Computed values

crystal & space group & case & functional & result & experiment \\
\hline
MnPt$_{3}$Sb$_{8}$ & R-3 & - & r2SCAN & ρ 9.62 g/cc; decomposition energy ΔE$_{d}$ (compound minus competing phases) 31 meV atom⁻¹; E$_{coh}$ per atom 3.79 eV/atom; DOS at E$_{F}$ 0.17 per eV per atom & - \\
HgSe & Cmcm & - & HSE06 & theoretical direct band gap 2.30 eV & HgSe (F-43m): band gap 0.0 eV (zero-gap material) \\
Ba$_{3}$SiO$_{3}$ & P4/nbm & gap: HSE06, wavelength: 808, thickness: 500 & r2SCAN & theoretical Kane energy E$_{P}$ of the lowest direct interband transition 1.40 eV & - \\
Eu$_{5}$Nb$_{4}$O$_{16}$(AsO$_{4}$) & I4$_{1}$/a & pH: 7 & a Pourbaix diagram (r2SCAN, with tabulated energies of ions and oxides) & Pourbaix decomposition energy at pH 7 and 1.23 V 0.00 eV/atom; fraction of atoms, not counting oxygen and hydrogen, that pass into solution or the gas phase at pH 7 and a potential of 1.23 V 0.0 %; volume of O-bearing solid corrosion products normalized to the volume of material consumed (pH 7, 1.23 V) 0.0 & - \\
MnPdAs & P4/nmm & - & r2SCAN & average volume per atom 16.3 Å³/atom & - \\
W$_{2}$NiBe$_{2}$Si & Cmcm & - & r2SCAN & average volume per atom 11.2 Å³/atom & - \\
Li$_{2}$CrO$_{3}$ & Fddd & - & HSE06 & theoretical band-gap energy 2.62 eV & - \\
CsAu$_{2}$Sb & R-3m & - & r2SCAN & magnetization M 0.00 Bohr magnetons per atom & - \\
beryllium chloride & I-43m & - & r2SCAN & enthalpy of formation -1.62 eV/atom & BeCl2 (phase not stated): formation enthalpy -496 kJ/mol (298 K) \\
(PI$_{3}$)(P$_{3}$I$_{5}$)(NH$_{3}$)$_{2}$ & P1 & - & r2SCAN+D4 & ρ 3.54 g/cc; decomposition energy ΔE$_{d}$ (compound minus competing phases) 125 meV atom⁻¹ & - \\
LiNiNbO$_{4}$ & C2/m & - & r2SCAN+U & magnetization M 0.00 Bohr magnetons per atom & - \\
KAu3Sn3 & Pmmn & - & PBE & ρ 9.24 g/cc; decomposition energy ΔE$_{d}$ (compound minus competing phases) -22 meV atom⁻¹; E$_{coh}$ per atom 3.08 eV/atom; DOS at E$_{F}$ 0.37 per eV per atom & - \\
PBrCl$_{8}$ & Cm & - & r2SCAN+rVV10 & average volume per atom 27.5 Å³/atom & - \\
ZnMn4S5 & I-4 & - & r2SCAN+rVV10 & enthalpy of formation -1.07 eV/atom & - \\
ordered Li$_{2}$Ba$_{0.5}$Sr$_{0.5}$ & F-43m & - & r2SCAN & enthalpy of formation 0.01 eV/atom & - \\
NaFe$_{2}$O$_{2}$N & Cmc2$_{1}$ & - & r2SCAN & magnetization M 0.00 Bohr magnetons per atom & - \\
Ce$_{2}$B$_{7}$C & Pmc2$_{1}$ & - & PBE & magnetization M 0.00 Bohr magnetons per atom & - \\
Ca$_{2}$Ni$_{2}$CuSi$_{4}$ & Cmcm & - & r2SCAN & enthalpy of formation -0.56 eV/atom & - \\
KCdSn & P6$_{3}$/mmc & - & LDA & magnetization M 0.00 Bohr magnetons per atom & - \\
K$_{3}$Sc$_{4}$NbO$_{10}$ & P1 & - & r2SCAN+rVV10 & ρ 3.40 g/cc; E$_{coh}$ per atom 6.26 eV/atom & - \\
Ba$_{2}$Ca$_{3}$AuSb$_{3}$ & P6$_{3}$/mcm & nonmagnetic calculation & r2SCAN & enthalpy of formation -1.15 eV/atom & - \\
Na$_{2}$Ca$_{3}$Cl$_{8}$ & Pmmm & - & r2SCAN+rVV10 & ρ 2.15 g/cc; E$_{coh}$ per atom 4.02 eV/atom & - \\
BaPdS$_{2}$ & Cmcm & - & optB86b-vdW & ρ 5.09 g/cc; decomposition energy ΔE$_{d}$ (compound minus competing phases) 8 meV atom⁻¹ & - \\
LaPt$_{2}$Sn$_{2}$ & P2$_{1}$/m & temperature: 1200 & PET-MAD, by classical dynamics & mean α$_{L}$ (300–1200 K) from uMLIP molecular dynamics 12.3 ppm/°C & - \\
W$_{2}$NiC$_{2}$ & I4/mmm & - & r2SCAN & bulk modulus 278 GPa & - \\
Ni2B6O11 & P3121 & - & r2SCAN+U & theoretical band-gap energy 3.67 eV & - \\
MgVO$_{3}$ & R-3 & - & r2SCAN & magnetization M 0.00 Bohr magnetons per atom & - \\
Ba$_{3}$Si$_{2}$O$_{4}$Te$_{3}$ & R3m & - & HSEsol & enthalpy of formation -2.37 eV/atom & - \\
Yb$_{2}$U$_{3}$O$_{2}$N$_{3}$ & I4/mmm & - & r2SCAN & enthalpy of formation -2.15 eV/atom & - \\
Mn$_{2}$RuBr$_{7}$ & C2/m & - & r2SCAN & enthalpy of formation -0.89 eV/atom & - \\
NaAgI$_{2}$ & I-42d & - & r2SCAN+rVV10 & enthalpy of formation -0.80 eV/atom & - \\
LaGaN$_{2}$ & I-42d & - & r2SCAN & ρ 6.77 g/cc; decomposition energy ΔE$_{d}$ (compound minus competing phases) 146 meV atom⁻¹; E$_{coh}$ per atom 5.05 eV/atom & - \\